DFT results

rev-vdW-DF2 run on NaO6ScSe2 (Pnma) finished: formation energy from the elements = -1.8 eV atom⁻¹
PBEsol run on zinc-blende InSb (F-43m) finished: formation energy from the elements = -0.1 eV atom⁻¹; vs experimental value: formation enthalpy -30.5 kJ/mol, or -0.158 eV/atom (cubic, 298 K)
HSEsol run on tetragonal F4LiY finished: shear modulus (isotropic average) = 35.6 GPa, Young's modulus (isotropic average) = 94.1 GPa, ν_iso = 0.324, second-order elastic constant C11 = 129 GPa, second-order elastic constant C12 = 57.3 GPa, second-order elastic constant C13 = 66.2 GPa; vs experimental value: shear modulus 32 GPa, Young's modulus 75 GPa, Poisson's ratio 0.33 (tetragonal), C11 121 GPa (ultrasonic), C12 60.9 GPa (tetragonal, single crystal, 298 K), C13 52.6 GPa (ultrasonic)
vdW-DF-cx run on PbCrO4 (P21/c) finished: shear modulus (isotropic average) = 22.1 GPa, Young's modulus (isotropic average) = 57.9 GPa, ν_iso = 0.308, second-order elastic constant C11 = 113 GPa, second-order elastic constant C12 = 22.2 GPa, second-order elastic constant C13 = 32.0 GPa
revTPSS run on Pt finished: speed of sound for longitudinal waves = 4.18 km s⁻¹, v_T = 1.73 km s⁻¹, T_Debye = 236 K; vs experimental value: longitudinal speed of sound 3.9 km/s (298 K), transverse speed of sound 1.67 km/s (298 K), Debye temperature 225 K (average value)
PBE run on FeTi (Pm-3m) finished: spin magnetic moment of Ti = 0.00 μB, spin magnetic moment of Fe = 0.00 μB
PBE+D3 run on α-Sm (R-3m) (remark: 4f moments left out) finished: spin magnetic moment of Sm = 0.00 μB; vs experimental value: ordered moment 0.1 μB (rhombohedral, for Sm)
HSE06+D3 run on BaO5Tm2Zn (Pnma) finished: volume = 13 A^3/atom; vs experimental value: volume 13.57 Å³/atom (diffraction)
LAK run on CdI2-type Cl2V (P-3m1) finished: calculated direct gap E_g^dir = 2.80 eV
rev-vdW-DF2 run on rock salt OSr (Fm-3m) finished: zone-centre transverse optical phonon frequency = 211 cm⁻¹; vs experimental value: zone-centre TO phonon 227 cm⁻¹
PBEsol run on Ba2GdInTe5 (Cmc21) finished: calculated direct gap E_g^dir = 0.61 eV
optB88-vdW run on zinc blende BSb finished: calculated band gap = 0.8 eV
r²SCANh run on fcc Ca (Fm-3m) finished: lattice parameter along the a axis = 5.589 Å; vs experimental value: a = 5.57 Å (fcc, 298 K)
rev-vdW-DF2 run on rhombohedral Sb2Te3 (R-3m) finished: volume = 33 A^3/atom; vs experimental value: volume 31.24 Å³/atom (diffraction)
vdW-DF2 run on CoF3Rb (Pm-3m) finished: volume = 15 A^3/atom
LC-ωPBE run on xenotime O4PY, with r2SCAN cell and atomic positions finished: calculated band gap = 13.7 eV; vs experimental value: optical gap 8.55 eV (powder, 7 K, exciton peak in VUV luminescence excitation spectrum)
PBEsol run on orthorhombic SiSe2 (Ibam) finished: calculated direct gap E_g^dir = 1.71 eV
RPBE run on CrP4 (C2/c) finished: spin magnetic moment of Cr = 0.55 μB
LDA run on K2CrO4 (Pnma) finished: electronic part of the relative permittivity (ε_el) = 3.02
PBEsol, at 300 K with vibrations, on the crystal relaxed again in that run on C14 Cr2Ti (P63/mmc) finished: volume = 13 A^3/atom; vs experimental value: volume 14.05 Å³/atom (diffraction)
rVV10, under hydrostatic pressure run on FeGdO3 (Pnma) finished: compression modulus = 168 GPa; vs experimental value: bulk modulus 182 GPa (FeGdO3-type perovskite, isothermal, from high-pressure compression)
r²SCAN+D4 run on Ba9O30SrTi10 (P4) finished: formation energy from the elements = -3.5 eV atom⁻¹
HSE06 with spin-orbit coupling run on CsGeI3 (R3m), geometry: r2SCAN-rVV10 finished: calculated direct gap E_g^dir = 0.97 eV; vs experimental value: band gap 1.6 eV
revTPSS run on ZrSiO4 (I41/amd) finished: compression modulus = 216 GPa; vs experimental value: bulk modulus 227 GPa (zircon, single crystal, linear P-V fit, static compression XRD)
HSE06+D3 run on GdScO3 (Pnma) finished: electronic part of the relative permittivity (ε_el) = 4.22
r²SCAN run on B11Li6O22Rb5 (C2) finished: volume = 12 A^3/atom; vs experimental value: volume 12.34 Å³/atom (153 K, diffraction)
LAK run on O18Pb2Se5V3 (Pnma) finished: volume = 15 A^3/atom; vs experimental value: volume 14.74 Å³/atom (293 K, diffraction)
HISS run on BaSnS2 (P21/c), on the r2SCAN+rVV10 structure finished: calculated band gap = 2.6 eV; vs experimental value: band gap 2.4 eV (monoclinic)
r²SCAN-L run on NiPS3 (C2/m) (remark: in its own antiferromagnetic order) finished: magnetic moment per atom = 0.0 μ_B/atom
PBE run on Na2OSb2Ti2 (I4/mmm) finished: volume = 21 A^3/atom; vs experimental value: volume 20.40 Å³/atom (diffraction)
r²SCAN run on half-Heusler HfPdSn finished: formation energy from the elements = -0.8 eV atom⁻¹
r²SCANh run on defect chalcopyrite HgIn2Te4 finished: formation energy from the elements = -0.5 eV atom⁻¹